Simulation summary

crystal & symmetry & case & theory & calculated largest spacing between adjacent energy levels near the Fermi level [eV] & calculated energy separation between the highest filled and lowest empty states [eV] & observed \\
\hline
reidite (zirconium orthosilicate) & I4₁/a & neutral Si-on-Zr antisite defect, 24-atom host supercell & GGA-PBEsol & 3.086 & 3.086 & undoped ZrSiO4 (phase not stated): band gap 6.5 eV (approximate) \\
HfZrO4 & P21 & N substituting for O (site 2 of 4), 6.25% N & DFT-LDA & 2.573 & 0.264 & - \\
LiGaS2 & R3m & neutral Li vacancy, 28-atom cell & PBE+D3(BJ) & 0.406 & 0.000 & LiGaS2 (Pna21): optical gap 4.02 eV (at 80 K, from a Tauc plot of absorption, on a single crystal) \\
Al₂AsP & P3m1 & - & PBE+D3(BJ) & 1.278 & 1.278 & - \\